GaN (gallium mononitride), +2.4% strain applied along the [1-100] axis by B3LYP => calculated band gap 3.41 eV [experiment: unstrained GaN (2H, P63mc): band gap 3.44 eV (direct)]
rhombohedral SnSbSe3 (R-3, no. 148) by HSE06+D3(BJ) => calculated band gap 0.00 eV
Y4RuCo (I422), on the lattice of Sc4RuCo by HSE03 => calculated band gap 0.00 eV
gamma-trisilicon tetranitride (Fd-3m, no. 227) by PBEsol+D3(BJ) => calculated band gap 3.34 eV [experiment: band gap 4.8 eV (c (cubic))]
orthorhombic HfTi2AlC4 (Pmmm, no. 47), using the HfZr2AlC4 cell parameters by DFT (LDA) => calculated band gap 0.00 eV
AlBN2 (P-4m2), +0.75% biaxial strain in the (110) plane by DD-r2SCANH => calculated band gap 5.17 eV
C15 TiCr2 by HSEsol => calculated band gap 0.00 eV
orthorhombic BiN2F5 (Immm, no. 71), shear strain of +2.4% between the [010] and [100] directions by evGW0@r2SCAN => calculated band gap 7.00 eV
Ta2Nb5 (R-3m) by hybrid DFT (HSE06) => calculated band gap 0.00 eV
CaSe (R3m), on the lattice of SrSe by GW (G0W0@HSE06) => calculated band gap 3.69 eV [experiment: unstrained CaSe (NaCl type, Fm-3m): band gap 3.85 eV (single crystal, 2 K, indirect, X conduction band to Gamma valence band)]
CdPbSSe (R3m) by hybrid DFT (HSE06) => calculated band gap 1.57 eV
tetragonal Al2AsSb (P-4m2, no. 115) by DD-PBE0 => calculated band gap 1.14 eV
rhombohedral Cd5S4Se (R3m, no. 160), 4 GPa by hybrid DFT (HSE06) => calculated band gap 1.82 eV
tetragonal VCuAl (I4mm, no. 107) by DFT (LDA) => calculated band gap 0.00 eV
monoclinic Cd4SSe3 (Pm, no. 6) by HISS => calculated band gap 2.06 eV
trigonal In2Ga2PSb3 (P3m1, no. 156) by r2SCAN+SOC => calculated band gap 0.00 eV
Hf4ZrN4 (I4/m) by HSEsol => calculated band gap 0.00 eV
zircon-type scandium orthovanadate by evGW@r2SCAN => calculated band gap 5.51 eV [experiment: optical gap 3.49 eV (77 K, lowest band of the luminescence excitation spectrum)]
tetragonal Au2CdI4 (I-42m, no. 121) by hybrid DFT (HSE06) => calculated band gap 1.90 eV
cubic YPdLi4 (F-43m, no. 216) by r2SCAN+SOC => calculated band gap 0.00 eV
cubic BeCd3Se4 (P-43m, no. 215) by DFT (PBEsol) => calculated band gap 1.11 eV
Y3InO (Pm-3m), on the lattice of Y3AlO by HISS => calculated band gap 0.00 eV
trigonal Sn2Ge3C (P3m1, no. 156), under biaxial strain of -1.2% in the (10-10) plane by DFT (LDA) => calculated band gap 0.00 eV
monoclinic Al3GaO4 (C2, no. 5) by DFT (PBEsol) => calculated band gap 2.14 eV